Calculated properties

compound, symmetry, system, method, result, experiment
hafnium diselenide, #61, -, r2SCAN, density 8.196 g/cm³; mean distance to the nearest neighbour 2.654 Å; lattice constant a 6.466 Å; lattice constant b 12.57 Å; lattice constant c 6.707 Å; mean distance from the Se site to its first shell of neighbours 2.744 Å, HfSe2 (P-3m1): density 7.46 g/cm³
HfTaW4, #65, -, r2SCAN, density 17.89 g/cm³; mean distance to the nearest neighbour 2.753 Å; lattice constant a 4.539 Å; lattice constant b 9.857 Å; lattice constant c 4.543 Å; mean distance from the Hf site to its 8 nearest neighbours 2.851 Å, -
RbSnInBr2Cl4, #5, -, PBEsol, density 3.306 g/cm³; mean distance to the nearest neighbour 2.676 Å; lattice constant a 7.303 Å; lattice constant b 12.03 Å; lattice constant c 7.108 Å; β of the conventional cell 93.31 °, -
HgCu3O2, #3, -, r2SCAN, density 7.872 g/cm³; mean distance to the nearest neighbour 1.925 Å; lattice constant a 5.179 Å; lattice constant b 4.108 Å; lattice constant c 8.699 Å; β of the conventional cell 105.3 °, -
ZrV, #129, -, r2SCAN, density 6.490 g/cm³; mean distance to the nearest neighbour 2.738 Å; lattice constant a 3.198 Å; lattice constant c 7.115 Å; mean distance from the V site to its 13 nearest neighbours 2.901 Å, -
SrRhIrGe2, I-4m2, -, PBEsol, density 9.438 g/cm³; mean distance to the nearest neighbour 2.610 Å; lattice constant a 4.170 Å; lattice constant c 10.69 Å; mean distance from the Rh site to its 4 nearest neighbours 2.448 Å, -
SnWS4, #187, -, r2SCAN+D3(BJ), density 5.904 g/cm³; mean distance to the nearest neighbour 2.495 Å; lattice constant a 3.368 Å; lattice constant c 12.34 Å; mean distance from the Sn site to its 6 nearest neighbours 2.535 Å, -
strontium zinc oxide, #63, -, HSE06, density 5.548 g/cm³; mean distance to the nearest neighbour 2.122 Å; lattice constant a 3.342 Å; lattice constant b 11.39 Å; lattice constant c 5.815 Å; mean distance from the Sr site to its 6 nearest neighbours 2.588 Å, -
Li3MgSc4Pt4, #2, -, r2SCAN, density 7.986 g/cm³; mean distance to the nearest neighbour 2.669 Å; lattice constant a 5.129 Å; lattice constant b 6.767 Å; lattice constant c 6.770 Å; mean distance from Mg to its 12 nearest neighbours 2.913 Å, -
LiMgPtP, F-43m, -, PBEsol, density 7.596 g/cm³; mean distance to the nearest neighbour 2.634 Å; lattice constant a 6.082 Å; mean distance from the P site to its 8 nearest neighbours 2.634 Å, -
NbWSi2C4, #156, -, r2SCAN, density 6.673 g/cm³; mean distance to the nearest neighbour 1.938 Å; lattice constant a 3.146 Å; lattice constant c 11.06 Å; mean distance from the Nb site to its 4 nearest neighbours 2.069 Å, -
CsAgCdO2, C2/m, -, r2SCAN, density 5.974 g/cm³; mean distance to the nearest neighbour 2.329 Å; lattice constant a 15.13 Å; lattice constant b 3.705 Å; lattice constant c 8.021 Å; β of the conventional cell 107.7 °, -
In6P3AsSb2, #156, -, r2SCAN, density 5.206 g/cm³; mean distance to the nearest neighbour 2.619 Å; lattice constant a 4.351 Å; lattice constant c 21.41 Å; mean distance from the In site to its 4 nearest neighbours 2.671 Å, -
gadolinium niobate, #13, -, PBEsol, density 7.029 g/cm³; mean distance to the nearest neighbour 1.973 Å; lattice constant a 5.136 Å; lattice constant b 5.456 Å; lattice constant c 5.329 Å; β of the conventional cell 96.35 °, -
Y2CuIn, #123, -, r2SCAN, density 6.238 g/cm³; mean distance to the nearest neighbour 3.082 Å; lattice constant a 3.547 Å; lattice constant c 7.534 Å; mean distance from the Cu site to its 8 nearest neighbours 3.023 Å, -
LiAuTe2, #156, -, r2SCAN, density 6.582 g/cm³; mean distance to the nearest neighbour 2.673 Å; lattice constant a 4.021 Å; lattice constant c 8.274 Å; mean distance from the Li site to its 4 nearest neighbours 2.768 Å, -
marcasite-type RuSb2, Pnnm, -, r2SCAN, density 8.869 g/cm³; mean distance to the nearest neighbour 2.645 Å; lattice constant a 5.979 Å; lattice constant b 6.714 Å; lattice constant c 3.214 Å; mean distance from the Ru site to its 6 nearest neighbours 2.656 Å, "density 9.063 g/cm³ (loellingite, 298 K), a = 5.951, b = 6.674, c = 3.179 Å (X-ray diffraction, on the paper's own axes)"
ScGaZnO4, #160, -, r2SCAN, density 5.141 g/cm³; mean distance to the nearest neighbour 1.964 Å; lattice constant a 3.271 Å; lattice constant c 25.52 Å; mean distance from the Sc site to its 6 nearest neighbours 2.139 Å, -
iron monoaluminide, #63, -, r2SCAN, density 5.287 g/cm³; mean distance to the nearest neighbour 2.430 Å; lattice constant a 2.636 Å; lattice constant b 9.310 Å; lattice constant c 4.240 Å; mean distance from the Al site to its 2 nearest neighbours 2.496 Å, FeAl (Pm-3m): density 5.6 g/cm³
Nb3Ru, Pm-3n, -, r2SCAN, density 9.281 g/cm³; mean distance to the nearest neighbour 2.647 Å; lattice constant a 5.141 Å; mean distance from the Ru site to its 12 nearest neighbours 2.874 Å, -
PdTa2S4Se2, #12, -, r2SCAN+D3(BJ), density 6.883 g/cm³; mean distance to the nearest neighbour 2.425 Å; lattice constant a 12.15 Å; lattice constant b 3.302 Å; lattice constant c 9.983 Å; β of the conventional cell 114.7 °, -
LiZrPtGa, #216, +1.5% (001) biaxial strain, r2SCAN, density 9.487 g/cm³; mean distance to the nearest neighbour 2.743 Å; shortest distance from Zr to its first shell of neighbours 2.743 Å; longest distance from Zr to its first shell of neighbours 2.743 Å; strain normal to the (001) plane -1.702 %, -
SrTe2, #15, -, HSE06, density 5.158 g/cm³; mean distance to the nearest neighbour 3.020 Å; lattice constant a 10.64 Å; lattice constant b 5.084 Å; lattice constant c 9.445 Å; β of the conventional cell 120.2 °, -
Sc4InGaC2, P-6m2, -, r2SCAN, density 4.506 g/cm³; mean distance to the nearest neighbour 2.496 Å; lattice constant a 3.322 Å; lattice constant c 14.97 Å; mean distance from the Ga site to its 12 nearest neighbours 3.188 Å, -